compound, symmetry, theory, remark, computed band gap [eV], experiment
AgAuGa2Te2Se2, "C2, #5", HSE06, -, 0.84, -
Li2TiN2, "P-3m1, #164", HSE06, -, 1.90, -
Sr8Co8O23, "I4/mmm, #139", HSE06, -, 0.00, -
Ba3SiO5, "I4/mcm, #140", HSE06, -, 5.01, -
LiTi3Te6, P-3m1, r²SCAN+rVV10, -, 0.00, -
Al7Ge8SbO28, "P1, #1", HSE06, -, 4.64, -
Mn7Si3O14, "P2_1, #4", r²SCAN+U, -, 1.02, -
ZnGaAsS, Pca21, HSE06+D3, -, 2.49, -
Na2ZnCl2F2, "I4/mmm, #139", HSE06, -, 6.01, -
RbIn3S5, "P2/m, #10", HSE06, -, 2.11, -
ZnBe3Se4, "I-42m, #121", HSE06, -, 3.54, -
AgHg2AlS4, "I-42m, #121", HSE06, -, 1.61, -
Sr3WN4, "C2/c, #15", HSE06, -, 3.07, -
Mg24GaAl15N32, "P1, #1", r²SCANh, -, 4.11, -
Bi2Mg2Te5, "P-3m1, #164", HSE06, -, 0.88, -
AgZn2GaS4, I-42m, HSE06+D3, -, 2.82, -
perovskite NdLuO3, -, HSE06, 4f levels left out, 6.17, -
Cd3Te2Se, "Cc, #9", DD-r²SCANH with spin-orbit coupling, -, 1.55, -
RbAu3Se2, "P-3m1, #164", HSE06, -, 1.94, -
CaAl2As2, "R-3m, #166", G0W0 with spin-orbit coupling, -, 1.17, -
Sr3Ga2O6, I4/mmm, evGW0, -, 3.64, -
Ca4MgAl2Si3O14, "P1, #1", r2SCAN, -, 5.02, -
Lu4Ti3O12, P-1, HSE06, -, 4.36, -
V2O5, "P-3m1, #164", r²SCAN+U, -, 2.28, V2O5 (orthorhombic layered (Pmmn)): optical gap = 2.38 eV (optical reflectance)